DFT results

ScTaCl8 (space group P2) (+1% biaxial strain in the (001) plane) was studied in PBE+D3(BJ), where its lattice parameter a equals 6.192 angstrom, its ρ_calc equals 3.124 g/cm3, its mean nearest-neighbour (NN) spacing equals 2.342 angstrom, its shortest Cl–neighbor distance in the first coordination shell equals 2.261 angstrom, its maximum distance from Cl to its first-shell neighbors equals 2.552 angstrom and its lattice strain Δd/d0 of the (001) planes equals -0.370 %.
LaYTe6 (space group Amm2) (+1% biaxial strain in the (001) plane) was studied in LDA, where its V/N equals 30.4 Å³/atom.
Ge3ZrSn2O9 (space group Cmmm) was studied in PBEsol, where its electron effective mass equals 0.60 m0.
MoTi2C2Si (space group P-6m2) was studied in r2SCAN, where its V/N equals 11.9 Å³/atom.
zirconium(III) nitride (ZrN) (space group P63/mmc) (+3% biaxial strain in the (0001) plane, other dimensions held) was studied in PET-OMAD-S (machine-learned potential), where its strain-induced change in total energy equals 34.58 meV atom⁻¹ and its ⟨σ∥⟩ (tension positive) equals 15.08 GPa.
Within PBE, HfNb3N4 (space group Imm2) (+1% biaxial strain in the (100) plane) is found to have a V/N of 11.1 Å³/atom.
Sc2BiAlO6 (space group R3) was studied in MACE-MPA-0 (machine-learned potential), where its elastic stiffness c44 equals 66.75 GPa, its Poisson's ratio νH in the Hill approximation equals 0.288, its isotropic aggregate VP equals 6.341 km s⁻¹, its transverse acoustic velocity vT in polycrystalline form equals 3.460 km s⁻¹ and its elastic Debye temperature θD equals 502.0 K.
wurtzite BAs (space group P63mc) was studied in LDA, where its mean electronic dielectric constant ε∞ equals 9.683.
When unstrained PdTe2 (CdI2 type, P-3m1) is measured, the density is 8.29 g/cm³ (polycrystal). When unstrained PdTe2 (hexagonal, P-3m1) is measured, a = 4.04, c = 5.11 Å. Within PBEsol, PdTe2 (space group P-3m1) (+2% uniaxial strain along [1-100]) is found to have a lattice parameter a of 4.087 angstrom, a lattice parameter c of 5.058 angstrom, a ρ_calc of 8.330 g/cm3, a mean nearest-neighbour (NN) spacing of 2.696 angstrom, a shortest Pd–neighbor distance in the first coordination shell of 2.696 angstrom and a maximum distance from Pd to its first-shell neighbors of 2.707 angstrom.
ZrSi2C3 (space group P63mc) was studied in PBE, where its directionally averaged hole effective mass (harmonic mean) equals 0.314 m0.
Experiment gives Ge (Fd-3m) a volume of 22.63 Å³/atom (298 K, diffraction). Within PET-OMat-S (machine-learned potential), 4H-Ge (space group P63/mmc) is found to have a V/N of 24.0 Å³/atom.
Within PBE, SnSi3Ge4 (space group P3m1) is found to have a V/N of 23.8 Å³/atom.
RuCoNi2Si8 (space group Cmmm) (+1.5% biaxial strain in the (001) plane) was studied in PBE, where its near-Fermi-level density of states (DOS, window half-width ≈ 0.4 eV) equals 0.282 states/eV per atom, its strain-induced change in total energy equals 3.882 meV atom⁻¹ and its ⟨σ∥⟩ (tension positive) equals 3.125 GPa.
Measurements on ThO2 (Fm-3m) find a volume of 14.57 Å³/atom (diffraction). thorium(IV) oxide (ThO2) (space group I41/amd) was studied in r2SCAN, where its V/N equals 19.8 Å³/atom.
Within rVV10, VTiTe4 (space group P2/m) is found to have a ρ_calc of 6.189 g/cm3, a mean nearest-neighbour (NN) spacing of 2.766 angstrom, a lattice parameter a of 6.579 angstrom, a b of 3.767 angstrom, a lattice parameter c of 6.595 angstrom and a conventional unit-cell parameter β of 90.14 deg.
Within r2SCAN, WC-type niobium(III) nitride is found to have a near-Fermi-level density of states (DOS, window half-width ≈ 0.2 eV) of 0.090 states/eV per atom and a total energy with respect to the P63/mmc structure (form 1) of -241.6 meV atom⁻¹.